First-principles data

Formula & Symmetry & System & experiment & Functional & Remark & Result \\
\hline
ScGeBiTe$_{4}$ & #160 & free-standing 2D crystal, 1L nanosheet & - & HSEsol & doubtful & electron affinity 4.88 eV \\
beta-indium(II) selenide & - & free-standing 2D crystal, 3-layer stack & InSe (layered, R3m): electron affinity 4.45 eV (few layers) & PBE0@PBE & - & electron affinity 4.22 eV \\
β-moly disilicide(0001) & - & 6.6-Å-thick slab & - & DFT (LDA) & doubtful: it includes the strain energy of another functional's geometry & specific surface energy 2.44 J m⁻² \\
MnZrBa$_{2}$O$_{6}$ & #123 & - & - & DFT-PBEsol & not the ground state & total magnetic moment per atom 0.30 Bohr magnetons per atom \\
ordered Si$_{0.5}$Ge$_{0.5}$O$_{2}$(100) & #65 & 9.2-Å-thick slab & - & DFT-PBE & - & mean nearest-neighbour distance 1.792 Å; vertical distance between the film's topmost and bottommost nuclei 8.682 Å; closest atom–atom distance 1.716 Å \\
ordered Sr$_{0.5}$Ca$_{0.5}$ZrO$_{3}$ & #121 & - & - & DFT-PBE & - & heat of formation -3.29 eV/atom \\
CdTeMoO6 & P-421m & sheet, 1 layer & - & DFT (LDA) & - & electron affinity 5.13 eV \\
B20 AlPt(001) & - & 4.9-Å-thick slab & - & DFT-PBE & - & average DOS within approximately ±0.2 eV of the Fermi level 0.530 states/eV per atom \\